HSE06, corrected for spin-orbit coupling run on vacancy-ordered double perovskite Rb2SnBr6 [No. 225] finished: calculated band-gap energy = 2.5 eV
r²SCANh run on EuWO4 [I41/a] finished: calculated band-gap energy = 1.2 eV
LAK run on monoclinic Ba2B6O9(OH)4 [No. 4] finished: calculated band-gap energy = 5.8 eV
r²SCAN0 run on LiEuPSe4 [Ama2], on the r2SCAN+rVV10 structure finished: calculated band-gap energy = 2.4 eV [lab value: band gap 2.0 eV]
rev-vdW-DF2 run on trigonal Ba3Bi2TeO9 [No. 165] finished: calculated band-gap energy = 2.1 eV
DFT-HSE06 run on spinel HgCr2S4, geometry optimized with r2SCAN finished: calculated band-gap energy = 1.0 eV [lab value: optical gap 1.4 eV (spinel, 298 K)]
rVV10 run on KI [Fm-3m] finished: calculated band-gap energy = 3.6 eV [lab value: band gap 6.2 eV (B1 (NaCl-type))]
an optimally tuned hybrid with r²SCAN's spin-orbit coupling run on monoclinic Cs2SnP2Se6 [No. 14], after r2SCAN+rVV10 structural relaxation finished: calculated band-gap energy = 3.3 eV [lab value: band gap 2.06 eV (monoclinic)]
DFT-HSE06 run on hexagonal Cs3As [No. 185] finished: calculated band-gap energy = 0.4 eV
r²SCAN+rVV10 run on trigonal Se [No. 154] finished: calculated band-gap energy = 1.1 eV [lab value: band gap 1.77 eV (hexagonal)]
DFT-r2SCAN run on antifluorite Na2O finished: calculated band-gap energy = 2.6 eV
HSE06 with spin-orbit coupling run on monoclinic KInSe2 [No. 15], after r2SCAN+rVV10 structural relaxation finished: calculated band-gap energy = 2.4 eV [lab value: KInSe2 (C2/c): band gap 2.71 eV (film, UV/visible spectroscopy)]
DFT-HSE06 run on m-HfO2, geometry optimized with r2SCAN finished: calculated band-gap energy = 5.7 eV [lab value: band gap 5.7 eV (monoclinic)]
HSE06+D3 run on tetragonal BaMn2Sb2 [No. 139] (remark: D3 may have made this false) finished: calculated band-gap energy = 0.6 eV [lab value: band gap 0.41 eV (tetragonal ThCr2Si2-type, four-probe electrical resistivity)]
HSEsol run on Na2SO4-V finished: calculated band-gap energy = 7.1 eV
r²SCAN0 run on CsCdAuS2 [Cmme] finished: calculated band-gap energy = 4.1 eV [lab value: CsCdAuS2 (orthorhombic): band gap 3.06 eV]